Within PBEsol, SrRhGeSi2 (I4mm) is found to have an intrinsic resistivity at 300 K of 30.8 μΩ·cm. Within r2SCAN, CoNi2Si6 (P-3m1) is found to have an intrinsic resistivity at 300 K of 6.5 μΩ·cm. Hf3ZrN2S2 (P3m1) (on the lattice of Hf3ZrC2S2) was studied in r2SCAN, where its intrinsic resistivity at 300 K equals 41.4 μΩ·cm. Within PBEsol, Zr4CN3 (P2/m) is found to have an intrinsic resistivity at 300 K of 20.5 μΩ·cm. Within r2SCAN, ScPtNiGa (P-6m2) is found to have an intrinsic resistivity at 300 K of 28.8 μΩ·cm. Within PBEsol, CdSc2O (R3m) is found to have an intrinsic resistivity at 300 K of 50.7 μΩ·cm. Y2SiTe (I4_1/amd) was studied in PBEsol (remark: doubtful), where its intrinsic resistivity at 300 K equals 35.0 μΩ·cm. Within PBEsol, Ta2SiGe3 (Cm) (on the lattice of Mo2SiGe3) is found to have an intrinsic resistivity at 300 K of 8.4 μΩ·cm. Measurements on unstrained TaGe1.5Si0.5 (alloy, P6222) find a resistivity of 46 μΩ cm (298 K). Sc2SbTe (P4/mmm) was studied in r2SCAN, where its intrinsic resistivity at 300 K equals 26.7 μΩ·cm. Within r2SCAN, NiRh2Zn3 (P4/mmm) is found to have an intrinsic resistivity at 300 K of 5.7 μΩ·cm. Within PBEsol, VAlC2 (P3m1) is found to have an intrinsic resistivity at 300 K of 47.0 μΩ·cm. Within PBEsol, Pt3In (Cmmm) is found to have an intrinsic resistivity at 300 K of 13.4 μΩ·cm. CoAlSi (P2_1/m) was studied in PBEsol, where its intrinsic resistivity at 300 K equals 35.3 μΩ·cm. Rh5Pt (P4/mmm) was studied in PBEsol, where its intrinsic resistivity at 300 K equals 5.9 μΩ·cm. Within PBEsol, Mg3Pd4In2 (P-3m1) is found to have an intrinsic resistivity at 300 K of 10.6 μΩ·cm. Within PBEsol, ordered Sr0.5Ca0.5AuSn (P-3m1) is found to have an intrinsic resistivity at 300 K of 25.7 μΩ·cm. Within PBEsol, CaLaAuCu (F-43m) is found to have an intrinsic resistivity at 300 K of 29.1 μΩ·cm. Within PBEsol, SrMgInAl2 (Imm2) is found to have an intrinsic resistivity at 300 K of 17.5 μΩ·cm. SrAuGa2Sn (Imm2) was studied in PBEsol, where its intrinsic resistivity at 300 K equals 22.0 μΩ·cm. Within PBEsol, L21 LuAu2In is found to have an intrinsic resistivity at 300 K of 16.8 μΩ·cm. Within PBEsol, Pt2Si (I4/mmm) is found to have an intrinsic resistivity at 300 K of 4.2 μΩ·cm. As measured, Pt2Si (I4/mmm) has a resistivity of 35.2 μΩ cm (film, 295 K, four-point probe). Within PBEsol, NiAuSn4 (P4/mmm) is found to have an intrinsic resistivity at 300 K of 13.6 μΩ·cm. HfAl2Si (I4/mmm) was studied in r2SCAN, where its intrinsic resistivity at 300 K equals 20.6 μΩ·cm. Within PBEsol, ScZrRuZn (F-43m) is found to have an intrinsic resistivity at 300 K of 41.3 μΩ·cm.